DFT results

| formula | symmetry | case | method | remark | result | expt. |
|---|---|---|---|---|---|---|
| Ag5BrI4 | I4/mmm | - | rSCAN | doubtful: it includes the strain energy of another functional's geometry | formation energy -0.40 eV/atom | - |
| trigonal BaO$_{6}$PPd | P312, no. 149 | - | PBEsol | - | lowest optical phonon at the zone centre (negative if imaginary) 93.33 cm⁻¹ | - |
| PdSbSe | Pmn21 | - | rev-vdW-DF2 | doubtful: it includes the strain energy of another functional's geometry | formation energy -0.39 eV/atom | - |
| SrIr2In2 | I4/mmm | - | HSE06 | - | density of states within about 0.2 eV of the Fermi level 0.354 states/eV per atom; shear modulus (Hill average) 37.46 GPa; Young's modulus (Hill average) 100.7 GPa; elastic constant C11 160.5 GPa; elastic constant C12 55.74 GPa; elastic constant C13 92.07 GPa | - |
| tetragonal Mg$_{2}$NbZn$_{3}$ | P4/mmm, no. 123 | - | MACE-MPA-0 (machine-learned potential) | doubtful: it relaxed to a cell whose proportions differ from the given one's by over 8% | volume 16.9 Å³/atom | - |
| orthorhombic MgTe$_{6}$Zn$_{5}$ | Pmm2, no. 25 | - | r2SCAN | without LO-TO splitting | highest zone-center phonon 270 cm-1 | - |
| tetragonal AuCMnSc$_{2}$ | P4/mmm, no. 123 | 6 GPa | PBEsol+DMFT | not the ground state | largest lasting moment of a d shell in the paramagnet 2.426 μB; largest instantaneous moment of a d shell 2.891 μB | - |
| trigonal BFSe | P3m1, no. 156 | - | rev-vdW-DF2 | doubtful | hole mass (harmonic mean over directions) 0.338 m_e | - |
| hexagonal AlAsHNa | P6$_{3}$mc, no. 186 | in the unit cell of NaAlPH | CAM-B3LYP | - | lowest optical phonon at the zone centre (negative if imaginary) 62.91 cm⁻¹ | - |
| V2AlC MAX phase | P63/mmc | - | HSE06 | - | calculated band gap 0.00 eV | band gap 0 eV (MAX phase, a metal, no gap) |
| tetragonal Pd$_{3}$W | I4/mmm, no. 139 | - | EAM (force field) | without LO-TO splitting | highest zone-center phonon 195 cm-1 | - |
| tetragonal Hf$_{3}$Nb$_{5}$Ru$_{4}$ | I4/mmm, no. 139 | ε_[001] = +1%, uniaxial | PBEsol | without LO-TO splitting | highest zone-center phonon 228 cm-1 | - |
| 4H-silver | - | ε_[11$\bar{2}$0] = +1.2%, uniaxial | r2SCAN | - | lowest optical phonon at the zone centre (negative if imaginary) 48.98 cm⁻¹ | - |
| trigonal palladium ditelluride (PdTe$_{2}$) | P$\bar{3}$m1, no. 164 | ε_[11$\bar{2}$0] = -2%, uniaxial | HSE06 | - | calculated band gap 0.00 eV | unstrained PdTe2 (P-3m1): band gap 0 eV (a metal, no gap) |
| tetragonal CIrLaSi | P4/nmm, no. 129 | - | LDA | - | volume 16.7 Å³/atom | - |
| orthorhombic BeTe$_{2}$Zn | Pmn2$_{1}$, no. 31 | ε_[001] = +2.4%, uniaxial | PBEsol | - | energy relative to the unstrained cell 2.598 meV/atom; uniaxial stress, positive in tension 1.428 GPa | - |